crystal & space group & functional & remark & top zone-centre optical mode [cm-1] & lab value \\
\hline
Zn$_{2}$GaO$_{2}$N & Cmc2$_{1}$, No. 36 & r2SCANh & without LO-TO splitting & 723 & - \\
magnesium metaborate & C2/c, No. 15 & r2SCAN+rVV10 & without LO-TO splitting & 1147 & - \\
AsSe$_{2}$ & C2, No. 5 & r2SCANh & without LO-TO splitting & 289 & - \\
orthorhombic BaTiOF₄ & No. 60 & hybrid DFT (HSE06) & without LO-TO splitting & 817 & - \\
Fe$_{2}$WO$_{6}$ & P4$_{2}$/mnm, No. 136 & r2SCAN+U & without LO-TO splitting & 851 & - \\
KBaCoF6 & F-43m & r2SCAN+U & without LO-TO splitting & 585 & - \\
melilite-type strontium magnesium disilicate & - & DFT (r2SCAN) & without LO-TO splitting & 1007 & highest zone-centre phonon 1006 cm⁻¹ (powder, FT-IR absorption in KBr discs) \\
Ga$_{2}$TeSe$_{2}$ & I4$_{1}$md, No. 109 & r2SCANh & without LO-TO splitting & 289 & - \\
Ba$_{2}$ZnO$_{3}$ & C2/c, No. 15 & hybrid DFT (HSE06) & without LO-TO splitting & 611 & - \\
Mo$_{2}$O$_{4}$(P$_{2}$O$_{7}$) & Pnma, No. 62 & r2SCAN+U & without LO-TO splitting & 1276 & - \\
SrZn$_{2}$O$_{3}$ & Immm, No. 71 & DFT (r2SCAN) & without LO-TO splitting & 581 & - \\
wolframite-type scandium niobate & P2/c, No. 13 & r2SCANh & without LO-TO splitting & 835 & - \\